Simulation summary

MoSSe, ultrathin sheet, biaxial in-plane strain ε = +2%
functional: Stillinger-Weber (force field)
remark: without LO-TO splitting
highest zone-center phonon: 479 cm⁻¹

ordered PbTe₀.₅S₀.₅ in R3̄m, +3% biaxial strain in (0001), no Poisson relaxation
functional: r2SCAN meta-GGA
remark: without LO-TO splitting
highest zone-center phonon: 153 cm⁻¹

cubic barium titanate
functional: DFT (PBE)
remark: without LO-TO splitting
highest zone-center phonon: 452 cm⁻¹
lab value: BaTiO3 (P4mm): highest zone-centre phonon = 515 cm⁻¹ (single crystal, Raman)

SnSi3O8 in Immm
functional: rigid-ion Morse (force field)
remark: without LO-TO splitting
highest zone-center phonon: 1051 cm⁻¹

2H-gold
functional: DFT (PBEsol)
remark: without LO-TO splitting
highest zone-center phonon: 147 cm⁻¹

ordered HgS₀.₅Se₀.₅ in P4̄m2
functional: DFT (PBEsol)
remark: without LO-TO splitting
highest zone-center phonon: 227 cm⁻¹

MoSiC2 in P63mc, +1% biaxial strain in the (0001) plane
functional: DFT (PBE)
remark: without LO-TO splitting
highest zone-center phonon: 734 cm⁻¹

SrPbSbI in Pmm2, on the lattice of SrPbAsI
functional: PBE+D3(BJ)
remark: without LO-TO splitting
highest zone-center phonon: 163 cm⁻¹

NiCoSi₄ in P4/mmm, P = 3 GPa
functional: GFN1-xTB (tight binding)
remark: without LO-TO splitting
highest zone-center phonon: 372 cm⁻¹

HfSiC₂ in R3m
functional: r2SCAN meta-GGA
remark: without LO-TO splitting
highest zone-center phonon: 789 cm⁻¹

CdPtMg₂ in P6₃/mmc
functional: PET-OMAD-S (machine-learned potential)
remark: without LO-TO splitting
highest zone-center phonon: 323 cm⁻¹

ordered Ga₀.₇₅Al₀.₂₅N in P3m1
functional: DFT (PBEsol)
remark: without LO-TO splitting
highest zone-center phonon: 756 cm⁻¹

Ba2TiSnO6 in Fm-3m
functional: DFT (PBE)
remark: without LO-TO splitting
highest zone-center phonon: 708 cm⁻¹

MnTa2W2Cr in C2/m
functional: DFT (PBEsol)
remark: without LO-TO splitting
highest zone-center phonon: 362 cm⁻¹

FeSi-type ruthenium monosilicide
functional: DFT (PBE)
remark: without LO-TO splitting
highest zone-center phonon: 434 cm⁻¹

Zn3S2Te in I-4m2, -3% biaxial strain in the (001) plane
functional: r2SCAN meta-GGA
remark: without LO-TO splitting
highest zone-center phonon: 322 cm⁻¹

carbon dioxide in P6₂22
functional: DFT (PBEsol)
remark: without LO-TO splitting
highest zone-center phonon: 1243 cm⁻¹
lab value: CO2 (alpha-CO2 (cubic), Pa-3): highest zone-centre phonon = 2344 cm⁻¹ (film, 65 K, infrared transmission spectroscopy)

InAlPSb in Pmm2, +2% biaxial strain in the (001) plane, other dimensions held
functional: revPBE+D3(BJ)
remark: without LO-TO splitting
highest zone-center phonon: 357 cm⁻¹

NbTaVO₆ in C2/m
functional: SevenNet-0 (machine-learned potential)
remark: without LO-TO splitting
highest zone-center phonon: 731 cm⁻¹

ordered Mg₀.₅Zn₀.₅O in R3̄m, uniaxially strained by -2% along [11̄00]
functional: PET-OMAD-S (machine-learned potential)
remark: without LO-TO splitting
highest zone-center phonon: 540 cm⁻¹

PCl3 in P63
functional: rev-vdW-DF2
remark: without LO-TO splitting
highest zone-center phonon: 474 cm⁻¹

Nb₅TaN₆ in P3m1
functional: MACE-MPA-0 (machine-learned potential)
remark: without LO-TO splitting
highest zone-center phonon: 526 cm⁻¹

ordered Ru₂Si₀.₅Ge₀.₅ in P6̄m2
functional: PET-OMat-S (machine-learned potential)
remark: without LO-TO splitting
highest zone-center phonon: 304 cm⁻¹

Pt2Cu3Al5 in P4/mmm
functional: EAM (force field)
remark: doubtful: it relaxed to a cell whose proportions differ from the given one's by over 8%; without LO-TO splitting
highest zone-center phonon: 301 cm⁻¹